intermetallic CaMgGa2Al, thin film exposing the (100) face, about 11 Å thick, with Sn for the outermost Al by HISS => calculated band gap 0.00 eV
HfTa3WC5 (hafnium tantalum tungsten carbide) (I4mm), (1 1 0) surface, 8.9 Å film by rev-vdW-DF2 => calculated band gap 0.00 eV
YScSe2 (yttrium scandium selenide) (R3m), (11-20) surface, 5.7 Å film by DFT-PBEsol => calculated band gap 0.00 eV
Ge2SiSn(1 1 0) surface (Imm2), 11.8 Å film, hydrogen-capped by DFT-HSE06 => calculated band gap 1.54 eV
Ga2S5Te (P1) by mBJ => calculated band gap 2.41 eV
Na4GaI5 (sodium gallium iodide) (C2/m), (1 0 0) surface, 19.7 Å film by HISS => calculated band gap 3.86 eV
intermetallic Co6PdPt3Ni6 (Fmm2) by DFT-r2SCAN => calculated band gap 0.00 eV
BiSiTe3 (R-3) by sX-LDA => calculated band gap 1.07 eV [experimental value: band gap 0.25 eV (infrared absorption edge)]
intermetallic Y2NiIn, thin film exposing the (110) face, about 7 Å thick (on the ordered crystal's own axes), with Mg for the outermost In by DFT-PBEsol => calculated band gap 0.00 eV
Pt2SnBi (P-6m2) by AM05 => calculated band gap 0.00 eV
intermetallic ZrTaAu8 (Cmmm) by rev-vdW-DF2 => calculated band gap 0.00 eV
Cu5Sb (copper antimonide) (C2/m), (0 1 0) surface, 3.7 Å film by r²SCAN+SOC => calculated band gap 0.00 eV
CsAgSe4 (cesium silver selenide) (P212121), (1 0 0) surface, 8.6 Å film by MVS => calculated band gap 0.63 eV [experimental value: bulk CsAgSe4 (P212121): band gap 1.63 eV (optical diffuse reflectance)]
lacunar spinel GeSe8V4(0 0 1) surface, 15.1 Å film by HISS => calculated band gap 0.00 eV
intermetallic Mn2Co3Al (Cmmm) by r²SCAN+rVV10 => calculated band gap 0.00 eV
intermetallic MgLa2(1 0 0) surface (Cmcm), 5.7 Å film by HSE12s => calculated band gap 0.00 eV
Hf3Pt2Se10 (hafnium platinum selenide) (C2/m) by GAM => calculated band gap 0.48 eV
BrCl3Cs2Ge (Fmm2) by N12-SX => calculated band gap 2.47 eV
CdInSbSe, thin film exposing the (11-20) face, about 9 Å thick (on the ordered crystal's own axes), with As for the outermost Sb by mTASK => calculated band gap 2.10 eV
AsFrNa2S4(1 0 0) surface (I-42m), 7.2 Å film by DFT-HSE06 => calculated band gap 3.41 eV
intermetallic Zr5MoRh4(1 1 0) surface (P4/mmm), 4.7 Å film by PBEsol+DMFT => calculated band gap 0.00 eV
K2HgSnSe4 (potassium mercury tin selenide) (I-42m), (0 0 1) surface, 10.4 Å film by MS1 => calculated band gap 0.20 eV [experimental value: bulk K2HgSnSe4 (tetragonal): band gap 2.01 eV]
Ag2HgI2S (Cmc21) by GW (G0W0@HSE06) => calculated band gap 2.86 eV
Ca2AsI (R-3m), (11-20) surface, 6.5 Å film by GW (G0W0@r²SCAN) => calculated band gap 2.29 eV